Task: estimate the TASK result for the (100) surface of tetragonal Zr$_2$ZnAl in I4/mmm (slab thickness = 6.4 Å).
Answer: density of states N(E) averaged over approximately E$_F$ ± 0.2 eV 0.814 states/eV per atom

Task: estimate the DFT-r2SCAN result for a neutral Mg vacancy (next to 2 Ag, 5 La, 4 Mg and 1 Pt) in Mg4La2PtAg in Amm2 (32-atom cell, from the pure elements).
Answer: ΔE$_f$ 1.5 eV

Task: estimate the DFT-PBEsol result for Rb2NaRhF6 in Fm-3m.
Answer: cell volume per atom 15 Å^3/atom
Experimentally, it has a volume of 15.31 Å³/atom (diffraction).

Q: What does DFT (LDA) give for triclinic Mo$_2$V$_2$S$_7$Se in P1?
A: The density of states N(E) averaged over approximately E$_F$ ± 0.4 eV is 0.537 states/eV per atom.

Task: estimate the DFT-PBEsol result for orthorhombic Co$_7$Cu in Imm2 (remark: without LO-TO splitting).
Answer: highest optical phonon frequency at Γ 304 cm⁻¹

Task: estimate the DFT-HSE06 result for the (010) surface of monoclinic Y$_6$CSe$_5$ in C2/m (slab thickness = 5.9 Å).
Answer: density of states N(E) averaged over approximately E$_F$ ± 0.2 eV 0.475 states/eV per atom

Q: What does r²SCAN+rVV10 give for the (110) surface of Fe2CoNi4 in I4/mmm (8.7 Å film) (remark: doubtful: it includes the strain energy of another functional's geometry)?
A: The surface formation energy is 2.8 J/m².

Q: What does DFT-HSE06 give for Al substituting for Cd (next to 1 S and 3 Te) in MgCdSTe in R3m (1 in 8)?
A: The theoretical largest energy gap near the Fermi level is 1.543 eV and the theoretical energy separation between the highest filled and lowest empty states is 0.000 eV.

Task: estimate the DFT-r2SCAN result for rhombohedral Hf$_8$C$_5$N$_3$ in R-3m.
Answer: a 6.505 Å and c lattice constant 15.94 Å

Task: estimate the HISS result for the (001) surface of tetragonal Nb$_2$Sn in I4/mmm (slab thickness = 4.5 Å) (remark: doubtful: it includes the strain energy of another functional's geometry).
Answer: surface formation energy 3.0 J/m²

Task: estimate the r²SCAN+rVV10 result for a magnesium substitutional on antimony (site 1 of 2) in trigonal GeSb$_4$Te$_7$ (on 1 of 16 sublattice sites).
Answer: a 4.249 Å, c lattice constant 24.00 Å, average distance from the dopant site to its 6 nearest neighbors 2.993 Å and volume change per atom -1.526 %

Task: estimate the DFT-PBEsol result for a neutral Sn-on-Sc antisite (site 2 of 2) in Sc2ZnSnN4 in Pm (32-atom cell).
Answer: theoretical largest energy gap near the Fermi level 0.725 eV and theoretical energy separation between the highest filled and lowest empty states 0.000 eV

Task: estimate the DFT-PBEsol result for hexagonal Ni$_7$Cu$_2$ in P-62m.
Answer: formation energy 0.1 eV per atom

Q: What does SG4 give for Cl substituting for S in a sheet of HfZr2S3Se3 (1 in 12) (remark: doubtful)?
A: The vacuum work function is 4.9 eV.

Q: What does r²SCAN+D3(BJ) give for an iodine substitutional on sulfur (site 1 of 2) in monoclinic Pt$_2$SSe$_2$Te in Cm (on 1 of 6 sublattice sites)?
A: The density of states N(E) averaged over approximately E$_F$ ± 0.4 eV is 0.261 states/eV per atom.

Q: What does MS1 give for W substituting for Mo in Ba2CoMoO6 in Fm-3m (1 in 4) (remark: doubtful: it includes the strain energy of another functional's geometry)?
A: The ΔE$_{sub}$ is -0.7 eV.